Simulation summary

HSE06@PBE gives the (10-10) surface plane of wurtzite SiGe in P6₃mc (d_slab = 10.1 Å, hydrogen termination) a conduction band minimum below the vacuum level of 3.3 eV. DFT (r2SCAN) gives Ga₄GeS₈ in C2/m (remark: doubtful: it includes the strain energy of another functional's geometry) a ΔE_f of -0.6 eV per atom. r²SCAN+D3(BJ) gives a neutral Hg vacancy in Ba2CuHgS4 in P4/mmm (32-atom cell, from the pure elements) an energy of formation of 1.6 eV. DFT (PBEsol) gives the (110) surface plane of LaOBiTe₂ in P4/nmm (thickness t = 8.5 Å) a VBM depth below vacuum of 4.5 eV. DFT (PBEsol) predicts that the (001) surface plane of TiGeSi in C2/c (thickness t = 4.3 Å) has a mean nearest-neighbour distance of 2.501 Å, a film thickness (nucleus to nucleus) of 2.401 Å and a shortest interatomic contact of 2.400 Å. DFT (PBEsol) predicts that PdAsP in Cc has an average volume per atom of 18 A^3/atom. PBE+D3(BJ) gives S substituting for N (site 2 of 2) in beta-Sn3N4 in P63/m (1 in 16) (remark: doubtful: it includes the strain energy of another functional's geometry) a substitution energy of -0.8 eV. PET-OMat-S (machine-learned potential) predicts that Co₂Fe in P-3m1 has a ΔE_f of 0.0 eV per atom. r²SCAN+D3(BJ) gives ZrSe₃ (zirconium triselenide) in P2₁/m a ΔE_f of -1.3 eV per atom. DFT (r2SCAN) gives Cu_S (q = 0) in lautite (CuAsS) (24-site supercell) a D(E) averaged from about 0.4 eV below to about 0.4 eV above E_F of 0.165 states/eV per atom. DFT (PBE) gives a neutral Se vacancy (next to 3 Ta) in TaMoSe4 in P-6m2 (24-atom cell, from the pure elements) (remark: doubtful: it includes the strain energy of another functional's geometry) an energy of formation of 2.3 eV. DFT (PBEsol) gives O_N in Y₃Cs₃N₂ in P-62m (1 in every 6 substituted) a D(E) averaged from about 0.4 eV below to about 0.4 eV above E_F of 1.061 states/eV per atom. DFT-LDA gives 1T-TaS2 in P-3m1 a D(E) averaged from about 0.2 eV below to about 0.2 eV above E_F of 0.525 states/eV per atom and an average Fermi velocity of 5.111 10⁵ m/s. DFT (PBEsol) predicts that Vac_P (q = 0) in Li₄PH in C2/c (24-site supercell) has a mean radial displacement of the defect's first coordination shell (positive outward) of 0.018 Å and a largest atomic shift in the host crystal of 0.222 Å. DFT (PBE) gives the (110) surface plane of CsCl-type ruthenium monosilicide (thickness t = 8.3 Å) a surface energy γ of 1.7 J/m^2. DFT-LDA gives SnGe in P6₃/mmc a lattice parameter a of 3.863 Å, a c-axis lattice parameter of 7.074 Å, a density of 6.949 g cm⁻³, a mean nearest-neighbour distance of 2.847 Å and a shortest interatomic contact of 2.847 Å. PW91 predicts that the (111) surface of fluorite-type CoSi2 in Fm-3m (9.2 Å film) has a D(E) averaged from about 0.2 eV below to about 0.2 eV above E_F of 0.652 states/eV per atom. DFT (PBEsol) predicts that Pb_Sn in white tin (tin) (3.12% Pb substitution) has a D(E) averaged from about 0.4 eV below to about 0.4 eV above E_F of 0.507 states/eV per atom. DFT (PBE) gives the (10-10) surface plane of ε-tantalum nitride in P-62m (thickness t = 10.6 Å) a D(E) averaged from about 0.2 eV below to about 0.2 eV above E_F of 0.447 states/eV per atom. DFT (r2SCAN) predicts that Mg_In in Ag₃InO₂ in R-3m (1 in every 4 substituted) has a D(E) averaged from about 0.4 eV below to about 0.4 eV above E_F of 0.158 states/eV per atom. r²SCAN+SOC predicts that the (11-20) surface plane of Ta₂AsP in P-6m2 (thickness t = 8.3 Å) has a vacuum work function of 4.3 eV. DFT (PBE) gives the (11-20) surface of Si3CGe2 in P3m1 (5.5 Å film) a vacuum work function of 4.8 eV. DFT-LDA gives As_S (next to 3 Mo) in MoTaS₄ in P-6m2 (1 in every 36 substituted) (remark: doubtful: it includes the strain energy of another functional's geometry) a substitution energy of 2.0 eV. DFT (PBEsol) predicts that Siᵢ (q = 0) in GeSi₇ in P3m1 (32-atom supercell, Si-rich conditions) (remark: doubtful) has an energy of formation of 2.6 eV. MS2 predicts that Se_P (site 2 of 2) in Na₃BP₂ in P2₁/c (1 in every 8 substituted) has a calculated widest gap in the density of states around E_F of 1.490 eV and a calculated gap between the highest occupied and lowest unoccupied levels of 0.000 eV. hybrid DFT (HSE06) predicts that Vac_O (q = 0) (5-fold site) in MgNaBO₃ in C2/c (36-site supercell) has a calculated widest gap in the density of states around E_F of 4.008 eV and a calculated gap between the highest occupied and lowest unoccupied levels of 4.008 eV. PET-MAD-S 1.6 (machine-learned potential) gives the (001) surface plane of epsilon-iron monosilicide in P2₁3 (thickness t = 4.4 Å) a surface energy γ of 2.7 J/m^2. PBEsol+D3 gives the (0001) surface plane of corundum-type indium oxide in R-3c (thickness t = 7.2 Å) a VBM depth below vacuum of 7.1 eV. As measured, In2O3 (Ia-3) has an ionisation energy of 8.15 eV. MACE-MPA-0 (machine-learned potential) predicts that Mg_Y in In₂ScYN₄ in Pmmm (1 in every 4 substituted) has a substitution energy of 2.1 eV. DFT (PBEsol) predicts that the (010) surface plane of InAl₃N₄ in Cm (thickness t = 8.0 Å) has a surface energy γ of 1.9 J/m^2. PET-OMAD-S (machine-learned potential) predicts that AgAlTe₂ (silver aluminum telluride) in R-3m has an average volume per atom of 24 A^3/atom. Experimentally, AgAlTe2 (I-42d) has a volume of 29.31 Å³/atom (diffraction). DFT (PBEsol) gives AlIn₂Cu₃O₆ in C2/m a compression modulus of 146 GPa.